SrAl2HfO6 (R32) by MACE-MPA-0 (machine-learned potential) => atomic volume 10.5 Å³ per atom
Ac$_{2}$ZnSn (Fm-3m) by MACE-MPA-0 (machine-learned potential) => atomic volume 32.6 Å³ per atom
zinc-blende GaN (F-43m) by PBE+D3(BJ) => atomic volume 12.0 Å³ per atom [experiment: GaN (P63mc): volume = 11.52 Å³/atom (diffraction)]
famatinite (Cu$_{3}$SbS$_{4}$), +1.5% biaxial strain in the (100) plane by PBEsol => atomic volume 19.3 Å³ per atom [experiment: unstrained Cu3SbS4 (I-42m): volume = 19.55 Å³/atom (diffraction)]
ordered W$_{0.5}$Mo$_{0.5}$SSe (Pm) by SevenNet-l3i5+D3(BJ) (machine-learned potential) => atomic volume 18.3 Å³ per atom
BaMn4Sb12 (Im-3) by PBE => atomic volume 24.3 Å³ per atom
RbFeF$_{4}$ (P4/mmm), +3% biaxial strain in the (001) plane by r2SCAN => atomic volume 16.8 Å³ per atom [experiment: unstrained RbFeF4 (Pbcm): volume = 15.30 Å³/atom (diffraction)]
PbSb (P6/mmm) by PBEsol => atomic volume 29.5 Å³ per atom
Ga2NAs (R3m), -0.75% uniaxial strain along [1-100] by PBE => atomic volume 17.4 Å³ per atom
PdAu (R-3m), +1% biaxial strain in the (0001) plane by PET-MAD-S 1.6 (machine-learned potential) => atomic volume 16.4 Å³ per atom
damiaoite (PtIn$_{2}$) by LAK => atomic volume 23.1 Å³ per atom [experiment: volume = 21.48 Å³/atom (diffraction)]
NbSi$_{3}$C$_{2}$Ge$_{2}$ (Cmm2) by PET-OMAD-S (machine-learned potential) => atomic volume 15.5 Å³ per atom
Ga4AsP3 (P-43m), -1.2% uniaxial strain along [110] by GFN1-xTB (tight binding) => atomic volume 22.7 Å³ per atom
ordered AlTe$_{0.25}$Se$_{0.5}$S$_{0.25}$ (P3m1) by SevenNet-l3i5+D3(BJ) (machine-learned potential) => atomic volume 25.8 Å³ per atom
InGa$_{2}$Sb$_{3}$ (Imm2), -1% biaxial strain in the (001) plane by PBEsol => atomic volume 30.2 Å³ per atom
SnWO$_{5}$ (Pm), -0.8% biaxial strain in the (001) plane by r2SCAN => atomic volume 13.3 Å³ per atom